Computed values

titanium tantalum carbide Ti$_{3}$TaC$_{3}$ [Cmcm], -1.6% (010) biaxial strain | PBEsol+DMFT | largest persistent d-electron local moment in the paramagnet: 0.067 Bohr magnetons | largest instantaneous d-shell magnetic moment: 1.524 Bohr magnetons | m*/m$_{band}$: 1.049
Zr5Mo2 [I4/mmm] | r²SCAN | DOS near E$_{F}$ (about ±0.2 eV): 1.114 states/eV per atom
Ga$_{7}$As$_{4}$Sb$_{3}$ [R3] | GGA-PBEsol | heat of formation: -0.22 eV/atom
lanthanum yttrium oxide LaYO$_{3}$ [P$\bar{6}$m2], (0001) plane strained biaxially by +1.6%, remaining dimensions unchanged | r²SCAN | m$_{e}$*: 0.56 m_0
TiRu4Al3 [Cmcm] | BEEF-vdW (remark: doubtful: the average over energy may be far from the value at the Fermi level itself, and can even change the other way) | DOS near E$_{F}$ (about ±0.4 eV): 0.685 states/eV per atom
thallium scandium bismuth sulfide Tl$_{2}$Sc$_{2}$Bi$_{2}$S [I4/mmm] | HSE | DOS near E$_{F}$ (about ±0.2 eV): 0.117 states/eV per atom
Zr$_{4}$NO [I4$_{1}$md] | r²SCAN | V/N: 16.1 Å³ per atom
Cu$_{3}$AsS$_{4}$ [P$\bar{4}$3m] | r²SCAN | V/N: 18.2 Å³ per atom [observed: Cu3AsS4 (Pmn21): volume 18.37 Å³/atom (diffraction)]